Simulation summary

| compound | space group | functional | result | experimental value |
|---|---|---|---|---|
| La6BO6N3 | Cmcm | r2SCAN | hydrostatic pressure coefficient of the energy gap 0.9 meV/GPa; calculated volumetric deformation potential of the energy gap -0.12 eV; calculated slope of the minimum direct gap vs. ln(V/V_0) -0.09 eV; inverse volume compressibility 136 GPa | - |
| Ba2CaYCo8O14 | P1 | r2SCAN+U | hydrostatic pressure coefficient of the energy gap -16.1 meV/GPa; calculated volumetric deformation potential of the energy gap 1.83 eV; calculated slope of the minimum direct gap vs. ln(V/V_0) 1.80 eV; d ln M/d ln V 0.17; inverse volume compressibility 113 GPa | - |
| wollastonite-type CaGeO3 | - | r2SCAN | hydrostatic pressure coefficient of the energy gap 35.7 meV/GPa; calculated volumetric deformation potential of the energy gap -3.08 eV; calculated slope of the minimum direct gap vs. ln(V/V_0) -3.63 eV; inverse volume compressibility 86.3 GPa | bulk modulus 82 GPa (wollastonite) |
| TaNaO3 | No. 63 | r2SCAN | hydrostatic pressure coefficient of the energy gap 18.9 meV/GPa; calculated volumetric deformation potential of the energy gap -2.72 eV; calculated slope of the minimum direct gap vs. ln(V/V_0) -2.77 eV; inverse volume compressibility 144 GPa | - |
| KV2O13I3 | No. 46 | r2SCAN | hydrostatic pressure coefficient of the energy gap -61.7 meV/GPa; calculated volumetric deformation potential of the energy gap 1.79 eV; calculated slope of the minimum direct gap vs. ln(V/V_0) 1.97 eV; inverse volume compressibility 29.0 GPa | - |
| TiZrO4 | No. 1 | r2SCAN | hydrostatic pressure coefficient of the energy gap 4.8 meV/GPa; calculated volumetric deformation potential of the energy gap -0.88 eV; calculated slope of the minimum direct gap vs. ln(V/V_0) -0.79 eV; inverse volume compressibility 185 GPa | TiZrO4 (columbite-type (alpha-PbO2), disordered cations, Pbcn): bulk modulus 144 GPa (ceramic, 300 K, high-pressure x-ray diffraction) |
| C7H6N2 | No. 4 | r2SCAN+rVV10 | hydrostatic pressure coefficient of the energy gap -99.7 meV/GPa; calculated volumetric deformation potential of the energy gap 1.25 eV; calculated slope of the minimum direct gap vs. ln(V/V_0) 0.84 eV; inverse volume compressibility 12.6 GPa | - |
| SnPtF6 | No. 12 | r2SCAN+rVV10 | hydrostatic pressure coefficient of the energy gap -10.0 meV/GPa; calculated volumetric deformation potential of the energy gap 0.33 eV; calculated slope of the minimum direct gap vs. ln(V/V_0) -0.10 eV; inverse volume compressibility 33.0 GPa | - |
| Ba2SiS8O28 | No. 14 | r2SCAN | hydrostatic pressure coefficient of the energy gap 68.7 meV/GPa; calculated volumetric deformation potential of the energy gap -1.28 eV; calculated slope of the minimum direct gap vs. ln(V/V_0) -1.28 eV; inverse volume compressibility 18.7 GPa | - |
| TaScBa2Se6 | No. 225 | r2SCAN+rVV10 | hydrostatic pressure coefficient of the energy gap -25.4 meV/GPa; calculated volumetric deformation potential of the energy gap 1.68 eV; calculated slope of the minimum direct gap vs. ln(V/V_0) 1.68 eV; inverse volume compressibility 66.2 GPa | - |
| VAg3Se4 | No. 215 | r2SCAN+rVV10 | hydrostatic pressure coefficient of the energy gap 40.3 meV/GPa; calculated volumetric deformation potential of the energy gap -0.96 eV; calculated slope of the minimum direct gap vs. ln(V/V_0) -1.61 eV; inverse volume compressibility 23.9 GPa | - |
| Na2CN2 | No. 12 | r2SCAN | hydrostatic pressure coefficient of the energy gap 153 meV/GPa; calculated volumetric deformation potential of the energy gap -6.89 eV; calculated slope of the minimum direct gap vs. ln(V/V_0) -7.00 eV; inverse volume compressibility 45.1 GPa | - |
| C18H26K2N2O4S4 | No. 2 | r2SCAN+rVV10 | hydrostatic pressure coefficient of the energy gap 8.3 meV/GPa; calculated volumetric deformation potential of the energy gap -0.13 eV; calculated slope of the minimum direct gap vs. ln(V/V_0) -0.14 eV; inverse volume compressibility 16.2 GPa | - |
| CoBa2F6 | No. 2 | r2SCAN+U | hydrostatic pressure coefficient of the energy gap -12.7 meV/GPa; calculated volumetric deformation potential of the energy gap 0.89 eV; calculated slope of the minimum direct gap vs. ln(V/V_0) 0.90 eV; d ln M/d ln V 0.02; inverse volume compressibility 70.0 GPa | - |
| InAgGeS4 | No. 82 | r2SCAN | hydrostatic pressure coefficient of the energy gap 60.1 meV/GPa; calculated volumetric deformation potential of the energy gap -2.11 eV; calculated slope of the minimum direct gap vs. ln(V/V_0) -1.46 eV; inverse volume compressibility 35.1 GPa | - |
| ZnTiVP3O12 | No. 9 | r2SCAN+U | hydrostatic pressure coefficient of the energy gap -9.5 meV/GPa; calculated volumetric deformation potential of the energy gap 1.39 eV; calculated slope of the minimum direct gap vs. ln(V/V_0) 1.39 eV; d ln M/d ln V 0.08; inverse volume compressibility 145 GPa | - |